YCu2GeP [I4mm] by GGA-PBEsol (remark: without LO-TO splitting) -> highest zone-center phonon frequency 334 cm⁻¹
ordered SnS1.5Te0.5 [P-3m1], (0001) biaxial strain, ε∥ = +1%, ε⊥ = 0 by r2SCAN+D3(BJ) -> lowest optical phonon at the zone centre (negative if imaginary) 63.91 cm⁻¹
Mo2ScInO8 [P-3m1] by PET-MAD-S 1.6 (machine-learned potential) -> elastic constant C44 16.74 GPa, Poisson's ratio (Hill average) 0.273, longitudinal speed of sound in a polycrystal 4.048 km/s, transverse speed of sound in a polycrystal 2.263 km/s, elastic Debye temperature 286.7 K
AgBSeS [Cc] by RPA@r2SCAN -> energy of mixing from AgBS2 and AgBSe2 in the C2/c structure 2.849 meV/atom
MgCd4S5 [I-4] by GW (G₀W₀@PBEsol) -> calculated band gap 2.3 eV
Mg3GeO [Pm-3m] by r²SCAN -> volume 15 Å³ per atom
V5Ir [Cmmm] by LDA -> density of states within about 0.2 eV of the Fermi level 0.760 states/eV per atom
VGaO4 [I-4] by r²SCAN -> volume 19 Å³ per atom
Nb2LuYO8 [I-4] by LDA (remark: doubtful: it includes the strain energy of another functional's geometry) -> energy of mixing from YNbO4 and LuNbO4 in the I41/a structure 0.846 meV/atom
Sr2Y2CuAgSe6 [Amm2] by r2SCAN+SOC -> hole mass (harmonic mean over directions) 0.514 m_e
L12 Cu3Pd [Pm-3m] by GGA-PBEsol -> formation energy -0.1 eV per atom
Tl2MgTe4 [R-3m] by rVV10 -> formation energy -0.2 eV per atom
InS3 [P1] by r2SCAN+D3(BJ) -> mean electron effective mass 0.42 electron masses
Zn2GeSiN4 [I-42m], uniaxial [001] strain of -1% by r²SCAN -> mean transverse strain 0.325 %
AlB3N4 [P-43m], uniaxial [111] strain of +3% by PET-OMAD-S (machine-learned potential) -> volume 7 Å³ per atom
Lu2SbO2 [I4/mmm] by HSE -> bulk modulus 83 GPa
Ga6Co3Ru2Fe [C2/m] by r2SCAN+rVV10 -> volume 12 Å³ per atom
GaAg2Ce [Fm-3m] by HSE -> bulk modulus 72 GPa
ordered In0.75Al0.25Bi [P-43m] by GGA-PBEsol -> longitudinal speed of sound in a polycrystal 2.875 km/s, transverse speed of sound in a polycrystal 1.462 km/s, elastic Debye temperature 147.2 K
TaLuO4 [P2/c], uniaxial [010] strain of +2.4% by PET-MAD-S 1.6 (machine-learned potential) -> lowest optical phonon at the zone centre (negative if imaginary) 84.40 cm⁻¹
beta-MoSi2 [P6222], +5.4% shear strain between [1-100] and [0001] by GGA-PBEsol (remark: without LO-TO splitting) -> highest zone-center phonon frequency 420 cm⁻¹ [measured: unstrained MoSi2 (I4/mmm): highest zone-centre phonon 440 cm⁻¹ (Raman scattering)]
alpha-Si3N4 [P31c], +3% biaxial strain in the (11-20) plane by GGA-PBEsol -> static dielectric constant 8 [measured: unstrained Si3N4 (α, P31c): static permittivity 7.68 (CVD, at 35 GHz, density 3.15 g/cm3)]
Ag2Ga2S3Te [P3m1], on the lattice of In2Ga2S3Te by r2SCAN+D3(BJ) -> lowest optical phonon at the zone centre (negative if imaginary) 10.49 cm⁻¹
Hf2SbAsBi2 [P4mm] by revTPSS (remark: doubtful) -> density of states within about 0.4 eV of the Fermi level 0.274 states/eV per atom
Na2CsI3 [P-3m1] by HSE06+BSE -> refractive index at 589 nm with excitons 2.034
CdMgSi2P4 [I-4], biaxially strained by +2.4% in the (001) plane by GGA-PBEsol -> lowest optical phonon at the zone centre (negative if imaginary) 84.19 cm⁻¹
Ca2ZnY [P4mm] by GGA-PBEsol -> volume 30 Å³ per atom
ordered Sn0.125Ge0.75Si0.125 [I-4], biaxially strained by +1% in the (001) plane by HSE -> calculated smallest direct gap 0.612 eV, energy relative to the unstrained cell 1.956 meV/atom, mean in-plane stress, positive in tension 1.289 GPa
TiScSi [P4/nmm] by vdW-DF3-opt2 -> volume 18 Å³ per atom
PdYAs [P63mc] by GGA-PBEsol -> density of states within about 0.2 eV of the Fermi level 0.183 states/eV per atom, shear modulus (Hill average) 47.26 GPa, Young's modulus (Hill average) 124.3 GPa, elastic constant C11 210.6 GPa, elastic constant C12 124.8 GPa, elastic constant C13 66.72 GPa
Cd2Zn2Se3Te [Pm] by r²SCAN -> density 5.500 g/cm³, mean distance to the nearest neighbour 2.552 Å, lattice constant a 7.032 Å, lattice constant b 4.229 Å, lattice constant c 7.311 Å, β of the conventional cell 90.04 °
Ti3S4Se2 [P3m1], on the lattice of Ge3S4Se2 by rVV10 -> density of states within about 0.2 eV of the Fermi level 0.246 states/eV per atom